Computed values

formula	space group	case	method	remark	result	expt.
trigonal Pb2InLiO6	P-31m, No. 162	-	DFT (r2SCAN)	-	V/N 13.1 Å³/atom	-
cubic CuV4Te8	F-43m, No. 216	-	DFT (PBEsol)	-	lowest zone-center optical phonon frequency (negative if imaginary) 68.44 cm⁻¹	-
tetragonal ordered Sn0.125Ge0.875	P-4m2, No. 115	-	TASK	-	calculated minimum direct band gap 0.248 eV	Sn0.125Ge0.875 (alloy, Fd-3m): band gap = 0.49 eV (film, 4 K, photoluminescence peak)
cubic MgMnNb6	Pm-3, No. 200	-1.6% axial strain in the [111] direction	DFT (PBEsol)	doubtful: the average over energy may be far from the value at the Fermi level itself, and can even change the other way	density of states N(E) averaged over approximately E_F ± 0.2 eV 0.736 states/eV per atom	-
monoclinic PbCu4SiS4Se2	Cm, No. 8	(001) in-plane biaxial strain of -2.4%	DFT (LDA)	-	density of states N(E) averaged over approximately E_F ± 0.4 eV 0.330 states/eV per atom	-
orthorhombic FeScC2	Amm2, No. 38	(001) in-plane biaxial strain of +0.8%	DFT (PBEsol)	-	longest center-to-vertex distance in the Sc coordination polyhedron 2.836 Å; strain along the (001) plane normal -0.635 %	-
trigonal Cu3V2Ti2	P3m1, No. 156	-	DFT (PBEsol)	-	heat of formation 0.01 eV per atom	-
monoclinic MoAsO5	C2/c, No. 15	at 4 gigapascals	optB88-vdW	-	calculated energy band gap 0.00 eV	-
trigonal PoBiBr	P3m1, No. 156	-	rev-vdW-DF2	without LO-TO splitting	highest-frequency Γ mode without LO–TO splitting 138 cm⁻¹	-
orthorhombic NaAs3O4I2	Amm2, No. 38	-	PBEsol+D3(BJ)	-	electron band mass 0.26 mₑ	-
tetragonal Zr2TaHfGe2	P4mm, No. 99	-	DFT (r2SCAN)	-	compression modulus 139 GPa	-
Sc2GeO4	R-3m	at 4.5 GPa	DFT (r2SCAN)	-	V/N 12.3 Å³/atom	-